monoclinic wolframite-type CuWO4 (P2/c) by HSE (remark: not the ground state) => calculated band-gap energy 3.07 eV; vs expt.: CuWO4 (triclinic, wolframite-related, P-1): band gap 2.3 eV (300 K, optical absorption)
AgHg2AlSe4 (I-42m) by GGA-PBEsol => bulk modulus B_0 56 GPa
orthorhombic YInN₂ (Pmmm, No. 47) by LDA (remark: doubtful: it includes the strain energy of another functional's geometry) => formation energy from the elements -1.03 eV per atom
Sr6Te3S2Se (C2) by GGA-PBEsol => formation energy from the elements -1.90 eV per atom
Pb4Sn4Se3Te5 (Cm), Ge substituting for Pb (site 1 of 3), 1 in 8 by r²SCAN => ΔE_sub 1.05 eV
orthorhombic TiTaCo₂Al₄ (Pmm2, No. 25), Mo_Ta, 1 out of 4 by HSE => ΔE_sub -0.14 eV
tetragonal Hf₃Nb₂C₃N₂ (I4/mmm, No. 139), (110) surface, t_film = 9.0 Å by HSE => mean density of states in a window of roughly ±0.2 eV centred on E_F 0.210 states/eV per atom
BaAu3Si (R3m), (11-20) surface, 16.9 Å film by LDA (remark: doubtful: the cells may differ in a second way, such as a distortion that only some of them made, so their differences needn't come from the stated change) => mean density of states in a window of roughly ±0.2 eV centred on E_F 0.350 states/eV per atom
monoclinic ZrAu₆Ag (C2/m, No. 12), neutral v_Zr, 32 atoms/cell by r²SCAN => average outward displacement of the defect's nearest neighbors -0.047 Å, maximum host-atom displacement 0.073 Å
cubic MnAl₁₂ (Im3̄, No. 204), Pd_Al, 1 out of 24 by r²SCAN => mean density of states in a window of roughly ±0.4 eV centred on E_F 0.358 states/eV per atom
tetragonal YbFe₄Ge₂ (P4₂/mnm, No. 136) by HSE => mean density of states in a window of roughly ±0.4 eV centred on E_F 0.536 states/eV per atom, near-E_F spin polarization -33.57 %, largest on-site spin moment 2.846 μ_B
Zr4InTe8 (R-3m), neutral C interstitial, 26-atom cell by r²SCAN-L => mean density of states in a window of roughly ±0.4 eV centred on E_F 0.293 states/eV per atom
monoclinic ordered Sn₀.₈Ge₀.₂S₀.₂Se₁.₈ (Cm, No. 8) by optB88-vdW => m_h* (harmonic average over directions) 0.407 m₀
CaMgLa2 (P4/mmm), Sr substituting for Ca, 1 in 8 by HSE => ΔE_sub 0.22 eV
Pt8In2P (Cmmm), Sn substituting for In, 1 in 6 by GGA-PBEsol => mean density of states in a window of roughly ±0.4 eV centred on E_F 0.410 states/eV per atom
orthorhombic Rb₂PdF₃Cl (Amm2, No. 38), (110) surface, t_film = 8.9 Å by HISS => calculated band-gap energy 4.71 eV
orthorhombic Sc₇Co₂S₂ (Imm2, No. 44), (010) surface, t_film = 6.8 Å by HSE12s => calculated band-gap energy 0.00 eV
orthorhombic Ca₄TeSF₄ (Cmmm, No. 65) by PET-MAD-S 1.6 (machine-learned potential) => formation energy from the elements -3.37 eV per atom
CaScAu₄, (110) surface slab, thickness ≈ 10 Å, Pd substituted for the outermost Au by GGA-PBEsol => mean nearest-neighbour distance 2.723 Å, height difference Δz between the highest and lowest atoms 8.273 Å, shortest interatomic distance between a substituted site and the remainder of the film 2.647 Å
tetragonal Sc₂Ge (P4/nmm, No. 129), (101) surface, t_film = 10.6 Å by r²SCAN+rVV10 => work function 2.64 eV
SiGe (P3m1) by r²SCAN => calculated largest eigenvalue gap in the neighborhood of the Fermi level 0.653 eV, calculated electronic gap between occupied and empty levels 0.653 eV; vs expt.: Si0.5Ge0.5 (alloy, amorphous): optical gap 1.43 eV (film, hydrogenated a-Si,Ge:H, about 50 at.% Ge, magnetron sputtered, Tauc plot)
La2PtAuZn4 (Amm2), Co substituting for Pt, 1 in 4 by r²SCAN => a 7.137 Å, cell length b 4.482 Å, length of lattice vector c 10.03 Å, mean dopant–neighbour distance over the 9 closest atoms 2.719 Å, volume change per atom -0.526 %
CdSe (Fm-3m), Bi substituting for Se, 1 in 16 by WC => calculated electronic gap between occupied and empty levels 0.000 eV
Ba2SiS4 (P21/m), neutral Ba vacancy (8-fold site), 28-atom cell, from the pure elements by r²SCAN+rVV10 (remark: doubtful: it includes the strain energy of another functional's geometry) => defect formation energy 8.17 eV
KHg2AlS4 (I222) by HSE => cell volume per atom 26.9 Å3/atom
trigonal Sr₂Ag₃In₆ (P31m, No. 157), neutral v_Sr, 33 atoms/cell by r²SCAN => mean density of states in a window of roughly ±0.4 eV centred on E_F 0.403 states/eV per atom
3C-silver, (311) surface, t_film = 8.6 Å by SCC-DFTB (tight binding) => mean density of states in a window of roughly ±0.2 eV centred on E_F 0.364 states/eV per atom
Ga7AlP4As4 (R3m), Cd substituting for Ga (site 2 of 7), 14.3% Cd by r²SCAN (remark: doubtful: the cells may be in different spin or electronic states, so their differences needn't come from the stated change) => calculated largest eigenvalue gap in the neighborhood of the Fermi level 0.316 eV
Ba2MgBi2 (Cmc21), (110) surface, 14.4 Å film by LDA => ionization energy 2.49 eV
tetragonal IrNiCu₂ (P4mm, No. 99) by GGA-PBEsol => formation energy from the elements 0.08 eV per atom
Cu3InO6 (C2/m) by optB86b-vdW => mean density of states in a window of roughly ±0.4 eV centred on E_F 0.633 states/eV per atom, near-E_F spin polarization 0.74 %, largest on-site spin moment 0.246 μ_B
Y2CuAs2 (P63/mmc) by HSE => calculated band-gap energy 0.00 eV